First-principles data

PET-MAD-S 1.6 (machine-learned potential) gives NbAs [P4/nmm] (remark: without LO-TO splitting) a highest Γ-point phonon frequency of 216 1/cm. In experiments on NbAs (non-centrosymmetric body-centred tetragonal (NbAs type), I41md), the highest zone-centre phonon is 268.2 cm⁻¹ (single crystal, 300 K, polarized micro-Raman).

PBEsol predicts that A15 Mo3Sn [Pm-3n] (remark: without LO-TO splitting) has a highest Γ-point phonon frequency of 244 1/cm.

MACE-MPA-0 (machine-learned potential) predicts that Mg$_{2}$HgSeTe$_{2}$ [Cm] (remark: without LO-TO splitting) has a highest Γ-point phonon frequency of 255 1/cm.

r2SCAN gives Li$_{2}$MgPbSe$_{4}$ [I$\bar{4}$] (remark: without LO-TO splitting) a highest Γ-point phonon frequency of 341 1/cm.

PET-MAD-S 1.6 (machine-learned potential) gives Na$_{3}$AuI$_{2}$ [I4/mmm] (remark: without LO-TO splitting) a highest Γ-point phonon frequency of 164 1/cm.

PBEsol gives KInC$_{2}$O$_{6}$ [R$\bar{3}$] ((0001) plane strained biaxially by +0.8%) (remark: without LO-TO splitting) a highest Γ-point phonon frequency of 1393 1/cm.

PET-OMAD-S (machine-learned potential) gives BiTeSe [C2/m] (remark: without LO-TO splitting) a highest Γ-point phonon frequency of 176 1/cm.

r2SCAN predicts that arsenopyrite-type FeAsTe (remark: without LO-TO splitting) has a highest Γ-point phonon frequency of 324 1/cm.

PET-OMat-S (machine-learned potential) gives Y$_{4}$PdZn$_{2}$Al [R$\bar{3}$m] (remark: without LO-TO splitting) a highest Γ-point phonon frequency of 240 1/cm.

HSE06 predicts that VGaO$_{2}$ [R$\bar{3}$m] (remark: doubtful: the cells may be in different spin or electronic states, so their differences needn't come from the stated change; without LO-TO splitting) has a highest Γ-point phonon frequency of 596 1/cm.

PET-OMAD-S (machine-learned potential) gives Mg$_{6}$ZnO$_{7}$ [I4/mmm] (remark: without LO-TO splitting) a highest Γ-point phonon frequency of 646 1/cm.

r2SCAN predicts that Cd$_{3}$Sn$_{2}$Te$_{5}$ [C2/m] (remark: without LO-TO splitting) has a highest Γ-point phonon frequency of 118 1/cm.

PET-OMAD-S (machine-learned potential) gives Mg2LuZn4 [I4/mmm] (remark: without LO-TO splitting) a highest Γ-point phonon frequency of 400 1/cm.

r2SCAN predicts that Heusler Co$_{2}$MnGa (remark: without LO-TO splitting) has a highest Γ-point phonon frequency of 277 1/cm. Experiment gives Co2MnGa (Fm-3m) a highest zone-centre phonon of 260 cm⁻¹ (film, room-temperature infrared reflectance and transmittance).

PBEsol predicts that GaGeP [P3m1] (remark: without LO-TO splitting) has a highest Γ-point phonon frequency of 369 1/cm.

rVV10 predicts that antimonselite (antimony(III) selenide) (remark: without LO-TO splitting) has a highest Γ-point phonon frequency of 206 1/cm. In the lab, it shows a highest zone-centre phonon of 213.3 cm⁻¹ (orthorhombic Pbnm, single crystal, Raman spectroscopy).

PBEsol predicts that lead diselenide [I4/mcm] (+1.5% [100] uniaxial strain, lateral dimensions fixed) (remark: without LO-TO splitting) has a highest Γ-point phonon frequency of 256 1/cm.

r2SCAN gives SrCaO$_{2}$ [P4/mmm] (P = 4 GPa) (remark: without LO-TO splitting) a highest Γ-point phonon frequency of 404 1/cm.

r2SCAN predicts that AlGa2P2Sb [Cm] (-1% biaxial strain in the (100) plane) (remark: without LO-TO splitting) has a highest Γ-point phonon frequency of 435 1/cm.

PBEsol predicts that CaSnTe$_{2}$ [P4/mmm] (remark: without LO-TO splitting) has a highest Γ-point phonon frequency of 172 1/cm.

PET-OMAD-S (machine-learned potential) gives chalcopyrite CuGaSe2 [I-42d] (remark: without LO-TO splitting) a highest Γ-point phonon frequency of 239 1/cm. Measurements on it find a highest zone-centre phonon of 257 cm⁻¹ (polarised infrared reflectivity).

optPBE-vdW predicts that Cu2Al3 [P-3m1] (on the lattice of Ru2Al3) (remark: without LO-TO splitting) has a highest Γ-point phonon frequency of 316 1/cm.

PBEsol predicts that Zr$_{3}$Rh$_{2}$In$_{3}$ [P$\bar{6}$2m] (remark: without LO-TO splitting) has a highest Γ-point phonon frequency of 193 1/cm.

HSE06 gives MoPd$_{3}$ [I4/mmm] (remark: without LO-TO splitting) a highest Γ-point phonon frequency of 230 1/cm.